Simulation summary

S4 Ti1 Zr1 [P-3m1], -2.25% biaxial strain in the (0001) plane
functional: DFT-LDA
volume: 18.3 Å^3/atom

Na3InI2Cl4 [P-1], +2% biaxial strain in the (001) plane
functional: TASK
theoretical energy gap: 3.35 eV

Al1 Cu1 Nb1 Ni1 [F-43m]
functional: SCAN
enthalpy of formation: -0.35 eV per atom

Cu4SnPbTe6 [Cm]
functional: r2SCAN meta-GGA
remark: without LO-TO splitting
highest phonon wavenumber at q = 0 (without LO–TO splitting): 178 cm⁻¹

Al4 Ga1 N5 [Immm]
functional: OFR2
directionally averaged hole effective mass (harmonic mean): 0.666 m₀

O1 Po1 Sr2 [P4/nmm]
functional: r²SCAN+D4
volume: 28.0 Å^3/atom

Ca1 Se3 Sn2 [Immm]
functional: DFT (PBEsol)
remark: doubtful
ε∞ (isotropic average): 19.60
directionally averaged long-wavelength refractive index: 4.427

Ag1 Al1 S1 Sn1 Te3 [P1]
functional: DFT (PBEsol)
volume: 30.0 Å^3/atom

Ga1 Ir1 V1 [P-62m]
functional: DFT-LDA
electronic DOS in a window of about ±0.2 eV centered on the Fermi energy: 0.541 states/eV per atom

Ag2 Mg1 S4 Si1 [I-42m]
functional: r2SCAN meta-GGA
mass per unit volume: 3.793 g cm⁻³
average nearest-neighbor distance: 2.283 angstrom
unit-cell parameter a: 5.468 angstrom
c-axis length: 11.61 angstrom
average of the 4 shortest interatomic distances from the Si site: 2.139 angstrom

D022 NbAl3 [I4/mmm]
functional: r2SCAN meta-GGA
remark: without LO-TO splitting
highest phonon wavenumber at q = 0 (without LO–TO splitting): 366 cm⁻¹

Be1 Br1 Cl2 Cs1 [Cc], +2.4% uniaxial strain along [100], other dimensions held
functional: r2SCAN meta-GGA
average nearest-neighbor distance: 2.351 angstrom
shortest Cs nearest-neighbour distance: 3.556 angstrom
largest Cs–ligand distance in the first coordination shell: 3.685 angstrom

Au1 Cd1 Ni1 Sr1 [R3m], +1.5% biaxial strain in the (11-20) plane
functional: DFT (PBEsol)
remark: without LO-TO splitting
highest phonon wavenumber at q = 0 (without LO–TO splitting): 201 cm⁻¹

scheelite-type LuVO4 [I41/a]
functional: r²SCAN+D3(BJ)-ATM
static εr: 15.7

Hf2N (dihafnium nitride) [P-3m1]
functional: HSEsol
theoretical energy gap: 0.00 eV

Bi1 La1 S1 Sr1 [R3m]
functional: DFT (PBEsol)
wavenumber of the lowest-lying optical phonon at the Brillouin zone centre (negative if imaginary): 88.32 cm⁻¹

N1 O3 Sr2 Ta1 [Cmcm], -2.4% biaxial strain in the (010) plane
functional: r2SCAN meta-GGA
wavenumber of the lowest-lying optical phonon at the Brillouin zone centre (negative if imaginary): -36.81 cm⁻¹

InAlPSb [P21/m]
functional: DFT-LDA
volume: 21.7 Å^3/atom

Ba2 Se1 Te1 [R3m]
functional: MS0
volume: 40.4 Å^3/atom

TaTiRu3 [Cmcm]
functional: r²SCAN+SOC
electronic DOS in a window of about ±0.2 eV centered on the Fermi energy: 0.411 states/eV per atom

TiSe (titanium(II) selenide) [P4/mmm]
functional: r²SCAN+rVV10
electronic DOS in a window of about ±0.4 eV centered on the Fermi energy: 0.529 states/eV per atom

Sc6SiGeC2 [Fm-3m], +0.8% biaxial strain in the (001) plane
functional: r2SCAN meta-GGA
mass per unit volume: 3.727 g cm⁻³
average nearest-neighbor distance: 2.403 angstrom
shortest Si nearest-neighbour distance: 3.138 angstrom
largest Si–ligand distance in the first coordination shell: 3.154 angstrom
strain perpendicular to the (001) plane: -0.222 %

WGe2 [I4/mmm]
functional: BEEF-vdW
remark: without LO-TO splitting
highest phonon wavenumber at q = 0 (without LO–TO splitting): 260 cm⁻¹

Hf2 Se4 Ta1 Te2 [P3m1], +1% uniaxial strain along [1-100], other dimensions held
functional: r²SCAN+D3(BJ)
remark: without LO-TO splitting
highest phonon wavenumber at q = 0 (without LO–TO splitting): 230 cm⁻¹

MoP (molybdenum monophosphide) [P-6m2], +1% biaxial strain in the (11-20) plane
functional: HISS
theoretical energy gap: 0.00 eV
observed: unstrained MoP (P-6m2): band gap = 0 eV (a metal, no gap)

As2 Ga4 P1 Sb1 [R3m]
functional: r2SCAN meta-GGA
wavenumber of the lowest-lying optical phonon at the Brillouin zone centre (negative if imaginary): 45.09 cm⁻¹

Al4 Cu1 Ni1 Rh6 [I4/mmm], -0.75% biaxial strain in the (100) plane
functional: PET-OMat-S (machine-learned potential)
wavenumber of the lowest-lying optical phonon at the Brillouin zone centre (negative if imaginary): 74.61 cm⁻¹

S6 Sn2 V1 [R-3]
functional: r²SCAN+rVV10
remark: doubtful: it includes the strain energy of another functional's geometry
enthalpy of formation: -0.66 eV per atom

cubic boron monoarsenide [F-43m], +1.6% uniaxial strain along [110]
functional: mBEEF
theoretical minimum direct energy gap: 3.520 eV
observed: unstrained BAs (F-43m): smallest direct gap = 4.12 eV (298 K, ellipsometry)

1T-vanadium(IV) selenide [P-3m1], +4.5% shear strain between [1-100] and [11-20]
functional: HSE06+D3(BJ)
theoretical energy gap: 0.00 eV

Cd2 Cs1 Mg2 P3 [P4mm]
functional: SCAN
directionally averaged hole effective mass (harmonic mean): 0.629 m₀

Cu2 La1 Mg1 [Fm-3m], +3.6% biaxial strain in the (111) plane
functional: r²SCAN-L
remark: doubtful
strain energy: 5.525 meV/atom